Computed values

zinc-blende InP (F$\bar{4}$3m), at 6 gigapascals by PBEsol (remark: without LO-TO splitting) -> highest Γ-point phonon frequency 326 cm-1 [experiment: InP (zinc blende, F-43m) at ambient pressure: highest zone-centre phonon = 302 cm⁻¹ (confocal micro-Raman)]
löllingite-type RuAs$_{2}$, +1% isotropic strain within the (001) plane by PET-MAD-S 1.6 (machine-learned potential) (remark: without LO-TO splitting) -> highest Γ-point phonon frequency 299 cm-1
cubic SrF2 (Fm-3m), +0.75% biaxial strain in the (110) plane by PBEsol (remark: without LO-TO splitting) -> highest Γ-point phonon frequency 283 cm-1 [experiment: unstrained SrF2 (fluorite, Fm-3m): highest zone-centre phonon = 383 cm⁻¹ (300 K)]
IrPtAl2 (P4/mmm) by PBEsol (remark: without LO-TO splitting) -> highest Γ-point phonon frequency 397 cm-1
CaCN$_{2}$ (R$\bar{3}$m), -0.75% isotropic strain within the (0001) plane by PBEsol (remark: without LO-TO splitting) -> highest Γ-point phonon frequency 2090 cm-1 [experiment: unstrained CaCN2 (R-3m): highest zone-centre phonon = 2031 cm⁻¹ (powder, IR absorption)]
hexagonal ZnS, at 2.5 gigapascals by PET-OMAD-S (machine-learned potential) (remark: without LO-TO splitting) -> highest Γ-point phonon frequency 354 cm-1 [experiment: ZnS (F-43m) at ambient pressure: highest zone-centre phonon = 278 cm⁻¹ (at 16 K, by Raman scattering)]
Ta$_{2}$Mo$_{2}$CN (I$\bar{4}$m2) by MACE-MPA-0 (machine-learned potential) (remark: without LO-TO splitting) -> highest Γ-point phonon frequency 454 cm-1
VMoCSi (P3m1) by MACE-MPA-0 (machine-learned potential) (remark: without LO-TO splitting) -> highest Γ-point phonon frequency 555 cm-1
BaScGeH (P$\bar{6}$m2) by PBEsol (remark: without LO-TO splitting) -> highest Γ-point phonon frequency 738 cm-1
MgGa$_{2}$GeN$_{4}$ (I$\bar{4}$) by PBEsol (remark: without LO-TO splitting) -> highest Γ-point phonon frequency 694 cm-1
zinc-blende GaP, -3% (111) biaxial strain, out-of-plane dimension fixed by PBEsol (remark: without LO-TO splitting) -> highest Γ-point phonon frequency 385 cm-1 [experiment: unstrained GaP (F-43m): highest zone-centre phonon = 364.8 cm⁻¹ (far-infrared ellipsometry)]
CaCP$_{2}$ (R$\bar{3}$m) by PET-OMat-S (machine-learned potential) (remark: without LO-TO splitting) -> highest Γ-point phonon frequency 1256 cm-1